First-principles data

We ran r²SCAN on TaIrCu (Cmcm) and found that its ΔHf is -0.5 eV per atom. We ran LDA on MgRuCoSi (F-43m) (on the lattice of MgRuRhSi) and found that its net spin moment is 0.0 μ_B/atom. When wurtzite cadmium telluride (uniaxially strained by +1% along [0001]) is calculated with GGA-PBEsol, the volume per atom is 34 A^3/atom. In the lab, unstrained CdTe (F-43m) shows a volume of 34.01 Å³/atom (diffraction). When MgNb2S6 (C2/m) is calculated with GGA-PBEsol, the bulk modulus K is 25 GPa. When Mg2Pd3Ga (P-3m1) (lattice fixed to that of Mg2Pd3Sn) is calculated with GGA-PBEsol, the ρλ product along [001] is 9.602 10⁻¹⁶ Ω m². When ScAgPb (F-43m) is calculated with PET-MAD-S 1.6 (machine-learned potential), the G_VRH is 27.96 GPa, the Hill Young's modulus EH is 73.88 GPa, the C11 is 90.45 GPa, the C12 is 58.08 GPa, the C44 is 40.32 GPa and the ν_VRH is 0.321. We ran GGA-PBEsol on CaGa3Al4 (P4/mmm) and found that its room-temperature resistivity is 22 μΩ-cm. We ran r²SCAN on Sb4Al3PAs6 (R3m) and found that its volume per atom is 30 A^3/atom. We ran GGA-PBEsol on Ru2Rh4In5Ga (I4mm) (ε = +3% along [110], all other strain components zero) and found that its min. optical phonon freq. at Γ (imag. as negative) is 59.03 1/cm. We ran HSE on ZrHfZn4 (F-43m) (lattice fixed to that of ZrTiZn4) and found that its calculated band gap is 0.0 eV. We ran GGA-PBEsol on Sn3Ge4 (R-3m) (remark: without LO-TO splitting) and found that its highest Γ-point phonon frequency is 256 1/cm. When LaPt4Pd (F-43m) is calculated with GGA-PBEsol, the room-temperature resistivity is 27 μΩ-cm. We ran r2SCAN+rVV10 on Y4LaAl5 (P4/mmm) and found that its volume per atom is 24 A^3/atom. When NiPt (R-3m) is calculated with r²SCAN (remark: without LO-TO splitting), the highest Γ-point phonon frequency is 232 1/cm. When CoBiSe (Pmn2_1) is calculated with LDA, the min. optical phonon freq. at Γ (imag. as negative) is 88.16 1/cm. When TaRhNiCu (I-4m2) is calculated with WC, the electronic DOS in a window of about ±0.2 eV centered on the Fermi energy is 0.461 states/eV per atom and the average electron speed at the Fermi level is 4.639 10⁵ m/s. When CaSn3Se4 (Pm-3m) is calculated with r²SCAN, the bulk modulus K is 54 GPa. When GaAl7N8 (Cmmm) is calculated with r²SCAN, the volume per atom is 8 A^3/atom. We ran LDA on Cr6MnCoSn4 (I4mm) and found that its ΔHf is 0.3 eV per atom. We ran r²SCAN on ZnCuIr4Sn4 (C2/m) and found that its average distance between Zn and its 6 nearest neighbours is 2.668 Å and its average distance between Cu and its 6 nearest neighbours is 2.671 Å. When Al3B3As4Sb2 (P3m1) is calculated with GGA-PBEsol, the G_VRH is 40.47 GPa, the Hill Young's modulus EH is 103.9 GPa, the C11 is 126.3 GPa, the C12 is 42.77 GPa, the C13 is 52.30 GPa and the C33 is 189.6 GPa. We ran HSE06+BSE on hafnium oxide (HfO2) (Pbcn) (lattice fixed to that of TiO2) and found that its Eb^exc of the direct-exciton ground state is 0.526 eV and its n_BSE(589 nm) is 2.151. Measurements on unstrained HfO2 (phase not stated) find a refractive index of 1.95 (infrared). When In2Ga4P3Sb3 (P3m1) (lattice fixed to that of In2Ga4As3Sb3) is calculated with PET-OMat-S (machine-learned potential), the min. optical phonon freq. at Γ (imag. as negative) is 29.88 1/cm. We ran HISS+SOC on Ba2Ca3Bi2O2 (P-4m2) and found that its calculated band gap is 0.8 eV.